{"formula": "Cs-Bi compound Cs₃Bi", "sg": "Fm3̄m", "xc": "r2SCAN meta-GGA", "formation energy [eV/atom]": -0.49}
{"formula": "wurtzite ZnO", "sg": "P63mc", "case": "+1% uniaxial strain along [1-100]", "xc": "DFT-LDA", "lowest optical phonon at the zone centre (negative if imaginary) [cm⁻¹]": 89.98}
{"formula": "In₃P₂Sb", "sg": "I4̄m2", "xc": "GGA-PBEsol", "elastic constant C44 [GPa]": 33.78, "Poisson's ratio (Hill average)": 0.300, "Vickers hardness (empirical estimate) [GPa]": 3.952, "longitudinal speed of sound in a polycrystal [km/s]": 4.205, "transverse speed of sound in a polycrystal [km/s]": 2.249, "elastic Debye temperature [K]": 245.6}
{"formula": "LaTeF", "sg": "P4/nmm", "xc": "PET-MAD-S 1.6 (machine-learned potential)", "elastic constant C44 [GPa]": 32.78}
{"formula": "Hf2ZrS6", "sg": "C2/m", "xc": "PBE+D3(BJ)", "lattice constant a [Å]": 18.75, "lattice constant b [Å]": 3.612, "lattice constant c [Å]": 5.742, "density [g/cm³]": 5.470, "mean distance to the nearest neighbour [Å]": 2.537, "β of the conventional cell [°]": 90.02}
{"formula": "HfZr2TaN4", "sg": "P3m1", "xc": "PET-OMAD-S (machine-learned potential)", "lowest optical phonon at the zone centre (negative if imaginary) [cm⁻¹]": 50.99}
{"formula": "GaAl₃O₆ (gallium aluminum oxide)", "sg": "R3", "case": "(112̄0) biaxial strain, ε = +1.5%", "xc": "PET-MAD-S 1.6 (machine-learned potential)", "volume [Å³/atom]": 9.0}
{"formula": "B1 ZrN", "xc": "WC", "density of states within about 0.2 eV of the Fermi level [states/eV per atom]": 0.334, "mean Fermi velocity [10⁵ m/s]": 10.16}
{"formula": "Ta₂NbN₃ (tantalum niobium nitride)", "sg": "Imm2", "case": "uniaxial [010] strain of -2.25%", "xc": "GGA-PBEsol", "lattice constant a [Å]": 2.941, "lattice constant b [Å]": 16.82, "lattice constant c [Å]": 5.094, "density [g/cm³]": 13.09, "mean distance to the nearest neighbour [Å]": 2.198, "shortest distance from N to its first shell of neighbours [Å]": 2.192}
{"formula": "Sn2GeSe6", "case": "sheet, +3% biaxial strain in its plane", "xc": "PET-OMat-S (machine-learned potential)", "remark": "without LO-TO splitting", "highest zone-center phonon [cm-1]": 250}
{"formula": "YScAl₂N₄ (yttrium scandium aluminum nitride)", "sg": "Pmm2", "case": "-2.25% biaxial strain parallel to (100), zero out-of-plane strain", "xc": "GGA-PBEsol", "electron effective mass [m_e]": 0.33}
{"formula": "Sn₂SeTe", "case": "isolated sheet, in-plane ε_xx = ε_yy = +3%", "xc": "HSE06@PBE", "computed smallest direct gap [eV]": 1.281}
{"formula": "Sr2TiPbO6", "sg": "I4/m", "xc": "SevenNet-l3i5+D3(BJ) (machine-learned potential)", "remark": "without LO-TO splitting", "highest zone-center phonon [cm-1]": 726}
{"formula": "KTaO₃ (potassium tantalum oxide)", "sg": "Pm3̄m", "case": "(001) biaxial strain, ε = -2%", "xc": "r2SCAN meta-GGA", "electron effective mass [m_e]": 0.41, "observed": "unstrained KTaO3 (perovskite, Pm-3m): electron mass 0.8 m_e (density-of-states, Seebeck coefficient)"}
{"formula": "CaMg2Bi2", "sg": "P-3m1", "case": "+1% biaxial strain in the (0001) plane", "xc": "GGA-PBEsol", "remark": "without LO-TO splitting", "highest zone-center phonon [cm-1]": 231}
{"formula": "wurtzite MgTe", "xc": "GGA-PBEsol", "volume [Å³/atom]": 33.4, "observed": "volume 33.00 Å³/atom (diffraction)"}
{"formula": "PbCaZr₂O₆ (lead calcium zirconium oxide)", "sg": "P4/mmm", "xc": "GGA-PBEsol", "formation energy [eV/atom]": -2.84}
{"formula": "Rh-Pt compound RhPt₂", "sg": "P3̄m1", "case": "(0001) biaxial strain, ε = +1.5%", "xc": "r2SCAN meta-GGA", "density of states within about 0.2 eV of the Fermi level [states/eV per atom]": 1.800, "mean Fermi velocity [10⁵ m/s]": 3.648}
{"formula": "SiGe", "sg": "P63mc", "case": "-4.5% biaxial strain in the (11-20) plane", "xc": "HSE06 hybrid DFT", "computed band gap [eV]": 0.00, "observed": "Si0.5Ge0.5 (alloy, amorphous): optical gap 1.45 eV (film, hydrogenated a-Si,Ge:H, about 50 at.% Ge, glow discharge, Tauc plot)"}
{"formula": "TaW₃Si₃Ge", "sg": "Pmm2", "case": "(100) biaxial strain, ε = -0.8%", "xc": "GGA-PBEsol", "density of states within about 0.2 eV of the Fermi level [states/eV per atom]": 0.525, "energy relative to the unstrained cell [meV/atom]": 2.289, "mean in-plane stress, positive in tension [GPa]": -2.655}
{"formula": "Sc5AlN6", "sg": "C2/m", "xc": "LDA (VWN)", "remark": "doubtful: the gap is so narrow that the bands may be crossed or inverted", "computed band gap [eV]": 0.05}
{"formula": "RbMgBO₃", "sg": "P6₃/mmc", "xc": "MACE-MPA-0 (machine-learned potential)", "lowest optical phonon at the zone centre (negative if imaginary) [cm⁻¹]": 86.40}
{"formula": "Li₃Ni₃TeO₈", "sg": "R3̄m", "xc": "GGA-PBE", "density of states within about 0.4 eV of the Fermi level [states/eV per atom]": 0.223, "spin polarisation near the Fermi level [%]": 82.03, "largest spin moment on one atom [μB]": 1.321}
{"formula": "MnSiO4", "sg": "P213", "xc": "PBE+U", "lattice constant a [Å]": 7.526}